Q: What does PBE give for NaTaN<sub>2</sub> (R-3m, No. 166) (-2.4% biaxial strain in the (11-20) plane)?
A: The atomic volume is 12 Å3/atom.

Task: estimate the r2SCAN result for cubic LaH<sub>3</sub>.
Answer: atomic volume 11 Å3/atom

Task: estimate the PET-MAD-S 1.6 (machine-learned potential) result for rutile GeO<sub>2</sub> (P4<sub>2</sub>/mnm, No. 136) (at 1.5 GPa).
Answer: atomic volume 9 Å3/atom
As measured, GeO2 (P42/mnm) at ambient pressure has a volume of 9.26 Å³/atom (diffraction).

Q: What does PET-OMat-S (machine-learned potential) give for ordered Ga<sub>0.5</sub>Al<sub>0.5</sub>N (P4/mmm, No. 123) (-1.5% uniaxial strain along [110])?
A: The atomic volume is 9 Å3/atom.

Q: What does PBEsol give for rhombohedral NaN<sub>3</sub> (+1% uniaxial strain along [0001])?
A: The atomic volume is 15 Å3/atom.

Q: What does PBEsol give for Pt (Fm-3m)?
A: The atomic volume is 15 Å3/atom.
When Pt (Fm-3m) is measured, the volume is 15.09 Å³/atom (diffraction).

Task: estimate the PBE result for LiAg (P4/nmm, No. 129) (2 + 2 superlattice).
Answer: atomic volume 17 Å3/atom
When LiAg (Pm-3m) is measured, the volume is 15.90 Å³/atom (diffraction).

Task: estimate the r2SCAN result for ordered Sn<sub>0.25</sub>Si<sub>0.75</sub> (P3m1, No. 156) (-0.8% biaxial strain in the (0001) plane).
Answer: atomic volume 23 Å3/atom

Task: estimate the PBE result for D022 TiAl<sub>3</sub> (+0.75% biaxial strain in the (001) plane).
Answer: atomic volume 16 Å3/atom

Q: What does PET-OMAD-S (machine-learned potential) give for ordered Cd<sub>0.75</sub>Hg<sub>0.25</sub>Te (P-43m, No. 215)?
A: The atomic volume is 34 Å3/atom.

Q: What does PBEsol give for ScInN2 (R3m) (-1.6% biaxial strain in the (0001) plane)?
A: The atomic volume is 15 Å3/atom.

Task: estimate the PET-MAD-S 1.6 (machine-learned potential) result for Ti2AlN (P63/mmc) (-3% biaxial strain in the (0001) plane).
Answer: atomic volume 13 Å3/atom